Calculated properties

At the BEEF-vdW level, Ba2PtH4 (I4/mmm, No. 139) (remark: without LO-TO splitting) shows a highest optical phonon frequency at Γ of 1936 cm-1. At the r2SCAN meta-GGA level, ordered Ge0.5Sn0.5PbC (P3m1, No. 156) (remark: without LO-TO splitting) shows a highest optical phonon frequency at Γ of 610 cm-1. At the r2SCAN meta-GGA level, ordered Mg0.4Zn0.6S0.2Te0.8 (R3m, No. 160) (remark: without LO-TO splitting) shows a highest optical phonon frequency at Γ of 316 cm-1. According to HISS, BaMn2Bi2 (P-3m1, No. 164) (remark: not the ground state; without LO-TO splitting) has a highest optical phonon frequency at Γ of 166 cm-1. According to Stillinger-Weber (force field), CdHg5S4Te2 (P3m1, No. 156) (remark: without LO-TO splitting) has a highest optical phonon frequency at Γ of 356 cm-1. At the PET-OMat-S (machine-learned potential) level, NiAgIn (F-43m, No. 216) (remark: without LO-TO splitting) shows a highest optical phonon frequency at Γ of 188 cm-1. According to r²SCAN+D3(BJ), SrSnO3 (Imma, No. 74) (+2.25% shear strain between [010] and [100]) (remark: without LO-TO splitting) has a highest optical phonon frequency at Γ of 774 cm-1. According to MACE-MPA-0 (machine-learned potential), CsAuMgTe2 (Cmme, No. 67) (remark: without LO-TO splitting) has a highest optical phonon frequency at Γ of 267 cm-1. At the HSE06 hybrid DFT level, ordered PbS0.8Te0.2 (I-4m2, No. 119) (remark: without LO-TO splitting) shows a highest optical phonon frequency at Γ of 221 cm-1. According to EAM (force field), WCo3Al2 (P4/mmm, No. 123) (-0.75% biaxial strain in the (001) plane) (remark: doubtful: it relaxed to a cell whose proportions differ from the given one's by over 8%; without LO-TO splitting) has a highest optical phonon frequency at Γ of 291 cm-1. At the GGA-PBEsol level, LaPdAl4Ge2 (R-3m, No. 166) (remark: without LO-TO splitting) shows a highest optical phonon frequency at Γ of 295 cm-1. At the rVV10 level, Zr2PtS6 (P-3m1, No. 164) (+1% uniaxial strain along [1-100]) (remark: without LO-TO splitting) shows a highest optical phonon frequency at Γ of 335 cm-1. At the DFT-LDA level, Ti6O (P-31m, No. 162) (remark: without LO-TO splitting) shows a highest optical phonon frequency at Γ of 543 cm-1. At the EAM (force field) level, Ti4NiCu (P4/mmm) (remark: doubtful: it relaxed to a cell whose proportions differ from the given one's by over 8%; without LO-TO splitting) shows a highest optical phonon frequency at Γ of 275 cm-1. At the HSE06 hybrid DFT level, VGaRu2 (P4/mmm, No. 123) (remark: without LO-TO splitting) shows a highest optical phonon frequency at Γ of 277 cm-1. Measurements on unstrained Bi2Te3 (tetradymite, R-3m) find a highest zone-centre phonon of 134 cm⁻¹ (Raman spectroscopy). At the rVV10 level, rhombohedral Bi2Te3 (R-3m, No. 166) (-2.4% uniaxial strain along [1-100]) (remark: without LO-TO splitting) shows a highest optical phonon frequency at Γ of 135 cm-1.